cubic Cu (Fm-3m); GFN1-xTB (tight binding); cell volume per atom: 14.0 A^3/atom [experimental value: volume 11.50 Å³/atom (diffraction)]
cubic ZrNb3C4 (Pm-3m); PET-OMAD-S (machine-learned potential); cell volume per atom: 11.4 A^3/atom